{"compound": "rhombohedral ordered In₀.₅Ga₀.₅N", "space_group": "R3̄m", "method": "HSE06 hybrid DFT", "theoretical band gap [eV]": 1.76, "experimental value": "In0.5Ga0.5N (alloy, wurtzite, P63mc): band gap 1.75 eV (film, 295 K, optical absorption)"}
{"compound": "RbCrVCl6", "space_group": "P-31c", "method": "HSE06 hybrid DFT", "lattice constant a [Å]": 6.318, "lattice constant c [Å]": 14.88, "density [g/cm³]": 2.589, "mean distance to the nearest neighbour [Å]": 2.481, "shortest distance from Cl to its first shell of neighbours [Å]": 2.361, "longest distance from Cl to its first shell of neighbours [Å]": 2.489}
{"compound": "Co2Al5", "space_group": "R-3m", "system": "spins alternating (11-20) planes", "method": "DFT (PBEsol)", "density [g/cm³]": 4.389, "mean distance to the nearest neighbour [Å]": 2.523, "experimental value": "Co2Al5 (P63/mmc): density 4.329 g/cm³ (X-ray)"}
{"compound": "orthorhombic BiSbO₄", "space_group": "Cmmm", "method": "DFT (PBEsol)", "shear modulus (Hill average) [GPa]": 59.92, "Young's modulus (Hill average) [GPa]": 159.2, "Poisson's ratio (Hill average)": 0.329, "longitudinal speed of sound in a polycrystal [km/s]": 5.542, "transverse speed of sound in a polycrystal [km/s]": 2.801}
{"compound": "tetragonal CaCrRh₂", "space_group": "P4/mmm", "system": "at a pressure of 3 GPa", "method": "PBEsol+SOC", "density of states within about 0.2 eV of the Fermi level [states/eV per atom]": 0.802, "largest spin moment on one atom [μB]": 1.867, "largest orbital moment on one atom, in size [μB]": 0.026}
{"compound": "orthorhombic Bi₂TeO₆", "space_group": "Cmce", "system": "-1% strain applied along the [010] axis", "method": "r2SCAN meta-GGA", "volume [Å³ per atom]": 13.3}
{"compound": "tetragonal TiV₃W₈", "space_group": "P4̄m2", "method": "vdW-DF-C09", "magnetic moment [μB per atom]": 0.09}
{"compound": "cubic HfZr₃Co₄Pd₄In₄", "space_group": "P4̄3m", "system": "lattice fixed to that of HfZr₃Co₄Ni₄In₄", "method": "HSE06 hybrid DFT", "magnetic moment [μB per atom]": 0.48}